First-principles data

* Sn3SiC4 (P-43m): DFT (r2SCAN) hole mass (harmonic mean over directions) 0.503 m_e, highest zone-centre vibration of the computed cell 698.5 cm⁻¹, energy of mixing from SnC and SiC in the F-43m structure 72.03 meV/atom
* stishovite (SiO2) (P42/mnm, No. 136), V_Si⁰ center, 24-atom supercell: DFT (PBEsol) (remark: doubtful: the moment doesn't fit the electron count, so bands are partly filled on this k-mesh) computed widest gap near the Fermi level 5.582 eV, computed gap between filled and empty levels 0.000 eV [lab value: undoped SiO2 (P42/mnm): optical gap = 8.75 eV (single crystal, 290 K, optical absorption threshold)]
* alpha′-CoFe, (110) slab, d_slab = 7.9 Å: DFT (PBE) (remark: doubtful: it includes the strain energy of another functional's geometry) surface energy 2.27 J/m²
* HfCoNiSi2 (I-4m2, No. 119), (100) slab, d_slab = 7.4 Å: DFT (PBEsol) surface energy 2.59 J/m²
* ordered Cd0.2Hg0.8Se (I-4m2, No. 119), (100) slab, d_slab = 4.4 Å: r²SCAN+D3(BJ) (remark: doubtful: it includes the strain energy of another functional's geometry) surface energy 0.28 J/m²
* Pt3TeSe5 (P3m1, No. 156), P_Se center (site 3 of 5), doped with 20% phosphorus: DFT (PBEsol) (remark: doubtful: the average over energy may be far from the value at the Fermi level itself, and can even change the other way) density of states within about 0.4 eV of the Fermi level 0.319 states/eV per atom
* Na3PS4, (001)-oriented slab, film thickness ~14 Å, plane indexed on the ordered lattice, Se replacing the outermost S atoms: HSE06@PBE electron affinity 3.20 eV
* Rh (Fm-3m, No. 225), (110) slab, d_slab = 4.0 Å: SevenNet-0 (machine-learned potential) surface energy 1.98 J/m²